| compound | space group | system | theory | remark | ω_max(Γ) [1/cm] | experiment |
|---|---|---|---|---|---|---|
| B1 TaC | - | - | optB88-vdW | without LO-TO splitting | 536 | - |
| SiO2 | Imma | (100) biaxial strain, ε = +1.6% | Tersoff (force field) | without LO-TO splitting | 1220 | unstrained SiO2 (rutile (stishovite), P42/mnm): highest zone-centre phonon 967 cm⁻¹ (Raman scattering) |
| LuAuSn | F-43m | at 1 GPa | PBEsol | without LO-TO splitting | 155 | - |
| HfVCSi | R3m | - | SevenNet-l3i5 (machine-learned potential) | doubtful: it relaxed to a cell whose proportions differ from the given one's by over 8%; without LO-TO splitting | 621 | - |
| ordered AlSb0.25As0.75 | P-43m | (001) biaxial strain, ε = +0.75% | PBE | without LO-TO splitting | 373 | - |
| NbF5 | I4/m | - | r²SCAN+D3(BJ) | without LO-TO splitting | 703 | - |
| TlCl | Cmcm | -0.5% biaxial strain in the (100) plane | PBEsol | without LO-TO splitting | 114 | - |
| Mo3InTe3 | P6_3/m | - | LDA | without LO-TO splitting | 274 | - |
| TiSiO4 | F-43m | +3.6% shear strain between [110] and [001] | PBE | without LO-TO splitting | 1053 | - |
| A-Gd2O3 | - | - | MACE-MPA-0 (machine-learned potential) | without LO-TO splitting | 451 | Gd2O3 (Ia-3): highest zone-centre phonon 569 cm⁻¹ (powder, Raman) |
| ordered Si0.125Ge0.875 | P-43m | (111) biaxial strain, ε = -0.8% | Tersoff (force field) | without LO-TO splitting | 420 | - |
| In2CS | R3m | - | PBEsol | without LO-TO splitting | 528 | - |
| FeAg3 | Pm-3m | - | PBE | not the ground state; without LO-TO splitting | 174 | - |
| Ti3CN2 | Immm | - | MACE-MPA-0 (machine-learned potential) | without LO-TO splitting | 634 | - |
| zinc-blende AlSb | - | (001) in-plane biaxial strain of +3%, no out-of-plane cell relaxation | SCAN | without LO-TO splitting | 299 | unstrained AlSb (F-43m): highest zone-centre phonon 319 cm⁻¹ (infrared reststrahlen reflectivity) |
| ordered Hf0.5Zr0.5O2 | P-4m2 | +0.8% [110] uniaxial strain | PBEsol | without LO-TO splitting | 650 | - |
| Mg2CdSnO4 | Pm | - | SevenNet-0+D3(BJ) (machine-learned potential) | without LO-TO splitting | 597 | - |
| tetragonal Pt2Si | - | (110) in-plane biaxial strain of +3.6%, no out-of-plane cell relaxation | vdW-DF | doubtful: the differences between the cells may be largely numerical noise or rounding; without LO-TO splitting | 242 | - |
| BeTeO4 | I-4 | - | MACE-MPA-0 (machine-learned potential) | without LO-TO splitting | 789 | - |
| Sn6Pb5Si | P1 | - | PET-OMat-S (machine-learned potential) | without LO-TO splitting | 271 | - |
| WMo2TiSe8 | P-6m2 | - | GFN1-xTB (tight binding) | without LO-TO splitting | 296 | - |
| InAlPSb | P3m1 | (11-20) biaxial strain, ε = +0.75% | PET-OMAD-S (machine-learned potential) | without LO-TO splitting | 393 | - |
| Li2Cd2NSb | R3m | - | PET-OMat-S (machine-learned potential) | without LO-TO splitting | 486 | - |
| HfO2 | P42/nmc | - | PBE | without LO-TO splitting | 658 | HfO2 (P21/c): highest zone-centre phonon 773 cm⁻¹ (Raman scattering) |